Rb₂CuTaTe₄ (rubidium copper tantalum telluride) in Fddd, no. 70 by r2SCAN+rVV10 → incompressibility 18 GPa
cubic LiMg$_{2}$Ga in Fm-3m, #225 by r2SCAN meta-GGA → net magnetization 0.00 μ_B/atom
triclinic NdCr$_{19}$O$_{48}$ in P1, #1 by r2SCAN+U (remark: 4f moments left out) → maximum on-site magnetic moment 2.32 μ_B, magnetization 0.04 T, energy of the lowest non-ferromagnetic order relative to the ferromagnetic state -12 meV per magnetic atom
monoclinic TaSbO$_{5}$ in Cc, #9 by r2SCAN meta-GGA → formation energy from the elements -2.27 eV/atom
rhombohedral MgAl$_{2}$GeO$_{6}$ in R3, #146 by r2SCAN+U → calculated density 4.55 g cm⁻³
hexagonal Mo$_{2}$SiAs in P-6m2, #187 by DFT (PBEsol) → volume 15.2 Å^3/atom
Na₂TiMoO₆ (sodium titanium molybdenum oxide) in R3, no. 146 by r2SCAN+U, an upper bound → potential well depth ΔE of the polar state 13.7 meV per atom, polarisation switching energy barrier E$_{b}$ 13.7 meV per atom
tetragonal PdBi$_{2}$ in I4/mmm, #139 by anisotropic Eliashberg theory in r2SCAN → r2SCAN superconducting critical temperature from the anisotropic Eliashberg equations 4.6 K [measured: superconducting temperature 4.9 K (β, single crystal)]
Hf2Ti2V2O13 in Cmm2 by r2SCAN meta-GGA → net magnetization 0.00 μ_B/atom
rhombohedral CaSc$_{3}$O$_{4}$ in R-3m, #166 by r2SCAN meta-GGA → calculated density 4.30 g cm⁻³, E$_{hull}$ (compound itself excluded from the hull) 103 meV per atom, cohesive energy (E$_{coh}$) 6.32 eV/atom, density of states at the Fermi level 0.35 per eV per atom
1T-TiCl$_{2}$ by HSE06+D3 → volume 21.5 Å^3/atom
monoclinic Cu$_{5}$MgGe$_{2}$O$_{8}$ in C2/m, #12 by r2SCAN meta-GGA → incompressibility 144 GPa
B8 BaO, carriers: electrons by PBEsol, with the gap widened to HSE06's → ε$_{∞}$ (scissor-corrected to the HSE06 gap) 4.0, static relative permittivity ε$_{r}$ with the bandgap opened to match HSE06 32.7
monoclinic NaAlSn$_{5}$ in P2$_{1}$, #4 by HSE06 hybrid DFT → calculated E$_{g}$^dir 0.97 eV
RbB2AsO6 in I-42d by Boltzmann equation in r2SCAN → wave-like tunneling fraction of the lattice thermal conductivity at room temperature from the Boltzmann transport equation with r2SCAN 42.77 %, lattice thermal conductivity anisotropy ratio κ$_{max}$/κ$_{min}$ at room temperature (BTE, r2SCAN) 1.17, smallest eigenvalue of the κ$_{L}$ tensor at room temperature (r2SCAN-BTE) 1.63 W/m-K, mean relative phonon linewidth at room temperature (BTE, r2SCAN) 3.10 %, r2SCAN direction-averaged lattice thermal conductivity κ$_{L}$ at room temperature 1.82 W/m-K
orthorhombic LaBiO$_{2}$Te in Cmcm, #63 by r2SCAN+rVV10 → G 40 GPa, Young modulus 102 GPa
Ag2CdSnSe4 in Pc by r2SCAN meta-GGA → lattice thermal conductivity along the a axis at room temperature from the Boltzmann transport equation with r2SCAN 0.54 W/m-K, lattice thermal conductivity along the b axis at room temperature (BTE, r2SCAN) 0.52 W/m-K, c-axis lattice thermal conductivity at room temperature from the Boltzmann transport equation with r2SCAN 0.60 W/m-K, phonon mean-free-path at a normalised accumulated thermal conductivity of 0.5 at room temperature (Peierls–Boltzmann equation, r²SCAN) 24.6 nm, isotopically pure average lattice thermal conductivity at room temperature (r2SCAN, BTE) 0.55 W/m-K, r2SCAN BTE 4ph share of heat-carrying phonon scattering at room temperature 32.7 %
rhombohedral SrZr(BO$_{3}$)$_{2}$ in R-3, #148 by r2SCAN meta-GGA → volume 12.2 Å^3/atom
tetragonal ordered Ge$_{0.2}$Si$_{0.8}$C(100) slab in I-4, #82 by r2SCAN meta-GGA → γ$_{surf}$ 3.31 J/m2
tetragonal PdCu$_{3}$ in I4/mmm, #139 by r2SCAN meta-GGA → volume 12.4 Å^3/atom [measured: PdCu3 (P4/mmm): volume 12.50 Å³/atom (diffraction)]
Mg3Se4 in P-3m1 by r2SCAN+rVV10 → calculated density 4.21 g cm⁻³, E$_{hull}$ (compound itself excluded from the hull) 81 meV per atom, cohesive energy (E$_{coh}$) 3.51 eV/atom
tetragonal Rh$_{2}$B(110) slab in P4$_{2}$/mnm, #136 by r2SCAN meta-GGA → γ$_{surf}$ 1.74 J/m2
trigonal In$_{2}$C$_{3}$Te$_{3}$ in P3m1, #156 by r2SCAN+rVV10 → G 20 GPa, Young modulus 53 GPa
monoclinic Sr$_{3}$WO$_{6}$ in P2$_{1}$/c, #14 by HSE06 hybrid DFT → calculated E$_{g}$^dir 4.61 eV
triclinic CsLuSnS$_{4}$ in P-1, #2 by HSEsol, of the electrons alone, at long wavelengths → birefringence 0.409, refraction index 2.117
tetragonal Hf$_{2}$IrCuSn$_{2}$ in I-42d, #122, temperature: 300 by Boltzmann equation in r2SCAN → BTE-calculated mean phonon thermal conductivity κ$_{ph}$ at room temperature using the r²SCAN functional 8.97 W/m-K, smallest eigenvalue of the κ$_{L}$ tensor at room temperature (r2SCAN-BTE) 8.76 W/m-K, lattice thermal conductivity anisotropy ratio κ$_{max}$/κ$_{min}$ at room temperature (BTE, r2SCAN) 1.04, mean relative phonon linewidth at room temperature (BTE, r2SCAN) 0.54 %, wave-like tunneling fraction of the lattice thermal conductivity at room temperature from the Boltzmann transport equation with r2SCAN 1.70 %
cubic TaMoRe$_{2}$ in Fm-3m, #225 by r2SCAN, for the best-conducting or the mean polarisation (remark: above a zero of ε1 at 0.79 eV that is too damped to count) → ħω_p of the lowest plasmon (most conductive polarisation or polarisation average) 15.84 eV
CdSi7P2 in I-4m2 by r2SCAN meta-GGA → calculated density 2.98 g cm⁻³, E$_{hull}$ (compound itself excluded from the hull) 52 meV per atom, cohesive energy (E$_{coh}$) 4.12 eV/atom
rhombohedral MgFe$_{2}$PtO$_{6}$ in R3, #146 by r2SCAN+U → G 83 GPa, Young modulus 217 GPa
CoGa4N5 in P3m1 by r2SCAN meta-GGA → calculated density 6.03 g cm⁻³, E$_{hull}$ (compound itself excluded from the hull) 96 meV per atom, cohesive energy (E$_{coh}$) 4.43 eV/atom
pyrite-type OsTe$_{2}$, temperature: 600, bands: hse06, doping: 21 by Boltzmann transport at a constant relaxation time (r2SCAN's bands fitted to HSE06's, with spin-orbit coupling) → power factor S²σ at optimal hole doping at 600 K for a relaxation time of 10 fs 32.1 μW/(cm K²), doping-optimized p-type power factor along the most favorable axis at 600 K for a 10 fs scattering time 32.1 μW/(cm K²), best-to-worst-axis S²σ ratio at 600 K, at the hole concentration that maximizes the best-axis S²σ 1.0
PbBi2 in P-3m1 by r2SCAN+rVV10 → calculated density 10.35 g cm⁻³, E$_{hull}$ (compound itself excluded from the hull) 74 meV per atom, cohesive energy (E$_{coh}$) 2.66 eV/atom, density of states at the Fermi level 0.63 per eV per atom